Simulation summary

## TiZnCuO₄ (P4₁22)
HSE06 results
maximum local magnetic moment: 0.75 Bohr magnetons
volume magnetization μ0M: 0.00 T
min(E_non-FM) − EFM: -5 meV per magnetic atom

## Mn2Si4O11 (P-1)
r2SCAN+U+rVV10 results
maximum local magnetic moment: 2.96 Bohr magnetons
volume magnetization μ0M: 0.00 T
min(E_non-FM) − EFM: -97 meV per magnetic atom

## Ti₁₁FeO₂₄ (Immm)
r2SCAN+U results
maximum local magnetic moment: 3.40 Bohr magnetons
volume magnetization μ0M: 0.00 T
min(E_non-FM) − EFM: -21 meV per magnetic atom

## Pt₃NiCdO₈ (R-3m)
r2SCAN+U results
maximum local magnetic moment: 1.70 Bohr magnetons
volume magnetization μ0M: 0.00 T
min(E_non-FM) − EFM: -9 meV per magnetic atom

## MgCu₁₂Bi₁₁GdSr₁₁S₃₆ (Pm)
r²SCAN results
remark: the magnetic order is undecided
maximum local magnetic moment: 6.99 Bohr magnetons
volume magnetization μ0M: 0.05 T
min(E_non-FM) − EFM: 0.0 meV per magnetic atom

## V₁₆SnS₂₄ (P-1)
PBEsol results
maximum local magnetic moment: 1.25 Bohr magnetons
volume magnetization μ0M: 0.00 T
absolute spin polarisation at the Fermi level: 1 %
min(E_non-FM) − EFM: -39 meV per magnetic atom

## GaPtTi (P6₃/mmc)
r²SCAN results
maximum local magnetic moment: 0.42 Bohr magnetons
volume magnetization μ0M: 0.00 T
absolute spin polarisation at the Fermi level: 0.00 %
min(E_non-FM) − EFM: -5 meV per magnetic atom

## Mg₄Fe₈SiO₃₂S₇F₈ (P1)
r2SCAN+U results
maximum local magnetic moment: 3.85 Bohr magnetons
volume magnetization μ0M: 0.00 T
min(E_non-FM) − EFM: -12 meV per magnetic atom

## Co3Cu4 (I4/mmm)
r²SCAN results
remark: the magnetic order is undecided
maximum local magnetic moment: 1.93 Bohr magnetons
volume magnetization μ0M: 0.00 T
absolute spin polarisation at the Fermi level: 0.00 %
min(E_non-FM) − EFM: -1 meV per magnetic atom

## Al₅NiO₉ (Cc)
r2SCAN+U results
remark: the magnetic order is undecided
maximum local magnetic moment: 1.04 Bohr magnetons
volume magnetization μ0M: 0.09 T
min(E_non-FM) − EFM: 1 meV per magnetic atom

## LaY8Mn7O24 (P-1)
r2SCAN+U results
maximum local magnetic moment: 3.42 Bohr magnetons
volume magnetization μ0M: 0.68 T
min(E_non-FM) − EFM: 6 meV per magnetic atom

## Y₄Na₅Si₄O₁₇ (I-4)
r²SCAN results
remark: the magnetic order is undecided
maximum local magnetic moment: 0.81 Bohr magnetons
volume magnetization μ0M: 0.03 T
min(E_non-FM) − EFM: -1 meV per magnetic atom

## NpThO₄ (Fd-3m)
r²SCAN results
maximum local magnetic moment: 2.69 Bohr magnetons
volume magnetization μ0M: 0.42 T
min(E_non-FM) − EFM: 3 meV per magnetic atom

## TcAlN₂ (C2)
r²SCAN results
maximum local magnetic moment: 0.76 Bohr magnetons
volume magnetization μ0M: 0.00 T
absolute spin polarisation at the Fermi level: 0.00 %
min(E_non-FM) − EFM: -34.1 meV per magnetic atom

## Co₃B (tricobalt boride) (I4/mcm)
r²SCAN results
maximum local magnetic moment: 2.05 Bohr magnetons
volume magnetization μ0M: 1.38 T
absolute spin polarisation at the Fermi level: 51 %
min(E_non-FM) − EFM: 31 meV per magnetic atom
measured: Co3B (Pnma): ordered moment 1.116 μB (for Co, saturation magnetization), saturation moment per atom 0.84 μB (printed per 3d atom)

## Ta3VP4 (P63/mmc)
r²SCAN results
maximum local magnetic moment: 1.40 Bohr magnetons
volume magnetization μ0M: 0.00 T
absolute spin polarisation at the Fermi level: 0.00 %
min(E_non-FM) − EFM: -160 meV per magnetic atom